When Ca2MgMn2P2O2 (space group I4/mmm) is calculated with r2SCAN meta-GGA, the formation energy from the elements is -1.89 eV per atom.

We ran GGA-PBE on TmNiBeSi (space group Cmc21) and found that its formation energy from the elements is -0.59 eV per atom.

When ReCoIr6 intermetallic (space group P4/nmm) is calculated with r2SCAN meta-GGA, the formation energy from the elements is -0.07 eV per atom.

We ran r²SCAN+rVV10 on samarium yttrium nitride (SmYN2) (space group R-3m) and found that its formation energy from the elements is -1.91 eV per atom.

We ran r2SCAN meta-GGA on lithium iron arsenide (LiFe2As2) (space group P4mm) and found that its formation energy from the elements is -0.26 eV per atom.

We ran r2SCAN meta-GGA on lead manganese oxide (PbMnO3) (space group P63mc) and found that its formation energy from the elements is -1.69 eV per atom.

We ran r2SCAN meta-GGA on Mg2Rh3Bi intermetallic (space group Immm) and found that its formation energy from the elements is -0.42 eV per atom.

When titanium antimonide (Ti2Sb) (space group I4/mmm) is calculated with r2SCAN meta-GGA, the formation energy from the elements is -0.55 eV per atom.

We ran r2SCAN meta-GGA on potassium bismuth fluoride (KBiF4) (space group P21) and found that its formation energy from the elements is -2.77 eV per atom.

When VOF3 (space group Cmcm) is calculated with r²SCAN+D4, the formation energy from the elements is -2.81 eV per atom.

When iron oxide (Fe9O10) (space group P-1) is calculated with r²SCAN+U, the formation energy from the elements is -1.47 eV per atom.

We ran r²SCAN+U on iron scandium oxide (FeScO3) (space group R3m) and found that its formation energy from the elements is -2.77 eV per atom.

When sodium lutetium hafnium oxide (NaLuHf2O6) (space group Pmn21) is calculated with r²SCAN+rVV10, the formation energy from the elements is -3.57 eV per atom.

We ran r²SCAN+U on titanium fluoride (TiF2) (space group P42/mnm) and found that its formation energy from the elements is -3.29 eV per atom.

When BaSn intermetallic (space group Cmcm) is calculated with r2SCAN meta-GGA, the formation energy from the elements is -0.85 eV per atom.

Measurements on PdBr2 (P21/c) find a formation enthalpy of -104.2 kJ/mol (298 K). We ran r²SCAN+rVV10 on palladium bromide (PdBr2) (space group C2/m) and found that its formation energy from the elements is -0.36 eV per atom.

When Na4Mn3Si2O9 (space group Cm) is calculated with r²SCAN+U, the formation energy from the elements is -2.38 eV per atom.

When ZrCu4Zn (space group F-43m) is calculated with r2SCAN meta-GGA, the formation energy from the elements is -0.18 eV per atom.

When ErPd2In (space group Fm-3m) is calculated with GGA-PBE, the formation energy from the elements is -0.83 eV per atom.

We ran r²SCAN+U on lanthanum manganese oxide (La2MnO4) (space group I4/mmm) and found that its formation energy from the elements is -3.15 eV per atom.

Experimentally, PbBr2 (Pnma) has a formation enthalpy of -278.7 kJ/mol, or -0.9628 eV/atom (standard enthalpy quoted from a thermochemical table). We ran r2SCAN meta-GGA on PbBr2 (space group P-62m) and found that its formation energy from the elements is -1.02 eV per atom.

We ran r2SCAN meta-GGA on NbAl4 (space group Cmcm) and found that its formation energy from the elements is -0.28 eV per atom.

When Fe3Pt intermetallic (space group P4/mbm) is calculated with r2SCAN meta-GGA, the formation energy from the elements is -0.17 eV per atom.

In experiments on AgF (Fm-3m), the formation enthalpy is -204.6 kJ/mol (298 K). When AgF (space group C2/c) is calculated with r2SCAN meta-GGA, the formation energy from the elements is -1.15 eV per atom.

When zirconium iron hydride (ZrFe2H4) (space group I41/a) is calculated with r2SCAN meta-GGA, the formation energy from the elements is -0.21 eV per atom.

When strontium silver bismuth sulfide (Sr2Ag3Bi3S8) (space group R-3m) is calculated with r2SCAN meta-GGA, the formation energy from the elements is -0.82 eV per atom.

When lithium manganese chromium oxide (Li2Mn3CrO8) (space group C2/m) is calculated with r²SCAN+U, the formation energy from the elements is -2.15 eV per atom.

When zinc cobalt fluoride (ZnCoF6) (space group R-3) is calculated with r²SCAN+U, the formation energy from the elements is -2.07 eV per atom.

We ran r2SCAN meta-GGA on L10 VIr and found that its formation energy from the elements is -0.56 eV per atom.

We ran r2SCAN meta-GGA on ZrPtGa intermetallic (space group Pnma) and found that its formation energy from the elements is -1.04 eV per atom.

When cobalt beryllium silicide (Co2BeSi2) (space group P-3m1) is calculated with r2SCAN meta-GGA, the formation energy from the elements is -0.39 eV per atom.

When palladium platinum antimonide (Pd3Pt2Sb2) (space group Ibam) is calculated with r2SCAN meta-GGA, the formation energy from the elements is -0.37 eV per atom.